DFT results

vdW-DF2 gives orthorhombic FeRu (Cmmm) a density of states within about 0.2 eV of the Fermi level of 1.273 states/eV per atom, a mean Fermi velocity of 3.959 10⁵ m/s, a spin polarisation near the Fermi level of 0.62 % and a largest spin moment on one atom of 2.518 μB.
DFT-PBEsol predicts that CdHgZn3Te5 (Cm) (+2% uniaxial strain along [001]) has a lattice constant a of 22.78 Å, a lattice constant b of 4.369 Å, a lattice constant c of 6.384 Å, a density of 6.247 g/cm³, a mean distance to the nearest neighbour of 2.670 Å and a shortest distance from Hg to its first shell of neighbours of 2.810 Å.
DFT-PBEsol predicts that Zr3C2N (P6322) has a lattice constant a of 5.617 Å, a lattice constant c of 5.450 Å, a density of 6.950 g/cm³ and a mean distance to the nearest neighbour of 2.311 Å.
DFT-PBE gives monoclinic GeN4Sn2 (Pm) (remark: doubtful) a hole mass (harmonic mean over directions) of 1.998 m_e.
AM05 gives Heusler Co2GaMn a density of states within about 0.2 eV of the Fermi level of 0.618 states/eV per atom, a mean Fermi velocity of 1.872 10⁵ m/s, a spin polarisation near the Fermi level of 68.52 % and a largest spin moment on one atom of 2.643 μB. Measurements on it find an ordered moment of 3 μB (L21, for Mn).
DFT-PBEsol gives tetragonal bismuth dioxide (P42/mnm) a density of states within about 0.2 eV of the Fermi level of 0.383 states/eV per atom.
DFT-PBE predicts that Pd5InP (P4/mmm) has a volume of 15.9 Å³ per atom.
DFT-PBEsol predicts that tetragonal InSn (P4/mmm) has a density of 7.522 g/cm³ and a mean distance to the nearest neighbour of 3.315 Å.
DFT (LDA) gives trigonal CdHgTe2 (P3m1) (biaxially strained by -1% in the (0001) plane) an energy relative to the unstrained cell of 1.672 meV/atom and a mean in-plane stress, positive in tension of -0.807 GPa.
DFT-PBEsol gives tetragonal Hf2Rh (I4/mcm) (biaxially strained by +1% in the (100) plane) a density of states within about 0.2 eV of the Fermi level of 1.260 states/eV per atom, an energy relative to the unstrained cell of 0.063 meV/atom and a mean in-plane stress, positive in tension of 0.462 GPa.
DFT-PBEsol gives cubic CdRh2Sn (Fm-3m) (5 GPa) a volume of 15.7 Å³ per atom.
DFT-PBEsol gives cubic germanium telluride (Fm-3m) a Poisson's ratio (Hill average) of 0.177, a longitudinal speed of sound in a polycrystal of 4.294 km/s, a transverse speed of sound in a polycrystal of 2.690 km/s and an elastic Debye temperature of 298.7 K. Experimentally, GeTe (R3m) has a longitudinal speed of sound of 2.98 km/s (polycrystal, 300 K, resonant ultrasound) and a transverse speed of sound of 1.8 km/s (polycrystal, resonant ultrasound spectroscopy). Experimentally, GeTe (rhombohedral, R3m) has a Poisson's ratio of 0.25 (ceramic, 300 K, derived from ultrasonic sound velocities). Experimentally, GeTe (trigonal, distorted NaCl, R3m) has a Debye temperature of 205 K (calorimetric, three-dimensional Debye fit, 50 K to room temperature).
DFT-PBE predicts that half-Heusler AuScSn (F-43m) has a longitudinal speed of sound in a polycrystal of 4.130 km/s, a transverse speed of sound in a polycrystal of 2.246 km/s and an elastic Debye temperature of 262.2 K.
DFT-PBE gives monoclinic GeNi4Si3 (Pm) (uniaxial strain ∥ [100]: +0.5%) a density of states within about 0.2 eV of the Fermi level of 0.303 states/eV per atom, an energy relative to the unstrained cell of 0.155 meV/atom and a uniaxial stress, positive in tension of 0.929 GPa.
DFT (r2SCAN) predicts that GdCo3B2 (P6/mmm) has a density of states within about 0.2 eV of the Fermi level of 0.397 states/eV per atom, a spin polarisation near the Fermi level of -18.62 % and a largest spin moment on one atom of 6.770 μB.
DFT (LDA) predicts that trigonal Cd5O6Zn (P-3m1) (10 GPa) has a theoretical band gap of 0.00 eV. Experimentally, Cd5O6Zn (alloy, Fm-3m) has an optical gap of 2.88 eV (film, optical absorption).
PBE+D3(BJ) gives HfSSe (P3m1) (+1% uniaxial strain along [11-20]) a volume of 23.0 Å³ per atom.
DFT-PBEsol predicts that B2 rubidium chloride ((110) plane strained biaxially by +2.4%, remaining dimensions unchanged) has a static dielectric constant of 9.4. As measured, unstrained RbCl (Fm-3m) has a static permittivity of 4.92 (298 K).
hybrid DFT (HSE06) gives monoclinic AlGa3N6Y2 (Cm) a theoretical band gap of 2.79 eV.
DFT (LDA) gives cubic BePS4Y3 (P-43m) (in the unit cell of BeSc3PS4) a theoretical band gap of 1.50 eV.
WC predicts that rhombohedral BaI3K (R-3) has a lowest optical phonon at the zone centre (negative if imaginary) of 24.87 cm⁻¹.
DFT-PBE gives tetragonal BiNbO6Pb2 (P4/mmm) a formation energy of -1.43 eV per atom.
MACE-MPA-0 (machine-learned potential) predicts that cubic Ba2LaO6Pa (Fm-3m) has a lowest optical phonon at the zone centre (negative if imaginary) of -169.6 cm⁻¹.
DFT-PBE predicts that trigonal GeSi2Sn (P3m1) (remark: without LO-TO splitting) has a highest zone-center phonon frequency of 368 cm⁻¹.
MACE-MPA-0+D3(BJ) (machine-learned potential) gives Ba3Hf2SnO9 (P4/mmm) a bulk modulus of 155 GPa.
DFT-PBE predicts that orthorhombic CoH3Sn (Cmcm) (uniaxial strain ∥ [001]: -1.5%) has a density of states within about 0.2 eV of the Fermi level of 0.396 states/eV per atom.
CHGNet 0.3.0 (machine-learned potential) gives L12 AuCu3 (uniaxial strain ∥ [001]: +3%) (remark: without LO-TO splitting) a highest zone-center phonon frequency of 184 cm⁻¹.
DFT (r2SCAN) predicts that trigonal Al2InN4Sc (P3m1) (biaxially strained by -3% in the (10-10) plane) has a lowest optical phonon at the zone centre (negative if imaginary) of 73.06 cm⁻¹, a mean electronic relative permittivity of 5.385 and a long-wavelength refractive index (mean over directions) of 2.321.
PBE+D3(BJ) predicts that WMoS2Se2 (Cm) (+1.5% biaxial strain in the (100) plane) has a theoretical band gap of 0.75 eV. Experimentally, WMoS2Se2 (alloy, P63/mmc) has an optical gap of 1.74 eV (nanostructure, UV-Vis absorbance).
DFT-PBE gives trigonal BrCl2K3 (P-3m1) (biaxially strained by +1% in the (0001) plane) a theoretical smallest direct gap of 4.708 eV.
EAM (force field) predicts that orthorhombic Mo2W (Fmmm) (uniaxial strain ∥ [010]: +2%) has a volume of 15.9 Å³ per atom.
DFT-PBEsol gives tetragonal ditantalum boride (I4/mcm) a formation energy of -0.56 eV per atom.